Computed values

At the GGA-PBE level, K2CaC2O6 (space group R-3m) (-1.5% biaxial strain in the (0001) plane) shows a theoretical band gap E_g of 4.33 eV. According to GGA-PBEsol, inverse perovskite Ba3PbO (-1.6% biaxial strain parallel to (001)) has an average volume per atom of 31.4 Å^3/atom. In the lab, unstrained Ba3PbO (Pm-3m) shows a volume of 32.54 Å³/atom (diffraction). At the GGA-PBE level, HgZn2PAs (space group P4mm) shows an E_form of 0.09 eV/atom. At the r²SCAN level, a sheet of Mo2SeS3 (-0.8% biaxial strain in its plane) shows a theoretical minimum direct band gap of 1.947 eV. According to r²SCAN, dhcp Al (space group P63/mmc) (at 1.5 GPa) has an average volume per atom of 15.7 Å^3/atom. In the lab, Al (Fm-3m) at ambient pressure shows a volume of 16.41 Å³/atom (diffraction). At the GGA-PBE level, Sc2V2NiAu (space group P4/mmm) shows a D(E) averaged from about 0.2 eV below to about 0.2 eV above E_F of 1.024 states/eV per atom. At the PBE+U level, Er4GdZn5 (space group P4/mmm) shows an E_form of -0.35 eV/atom. According to PET-OMat-S (machine-learned potential), Ni2In-type CaH2 (space group P6_3/mmc) has an E_form of -0.53 eV/atom. As measured, CaH2 (Pnma) has a formation enthalpy of -181.5 kJ/mol (single crystal, 298 K). According to MEAM (force field), MnFeCo6 (space group P4/mmm) (+1.6% biaxial strain parallel to (110)) has a strain energy of 5.964 meV per atom and an average in-plane stress (tensile positive) of 5.237 GPa. According to PET-MAD-S 1.6 (machine-learned potential), smithsonite (ZnCO3) (+1.5% [1-100] uniaxial strain, lateral dimensions fixed) has a strain energy of 1.566 meV per atom and a σ (uniaxial, tension positive) of 3.526 GPa. At the r²SCAN level, HfGe3Si2N8 (space group Pm) shows a theoretical band gap E_g of 2.75 eV. According to PET-OMat-S (machine-learned potential), Fe4PbSi3 (space group R3) has a modulus of rigidity (Hill average) of 57.90 GPa, an E_Hill of 151.1 GPa, a C11 of 220.1 GPa, a C12 of 83.70 GPa, a C13 of 83.72 GPa and a C33 of 220.5 GPa.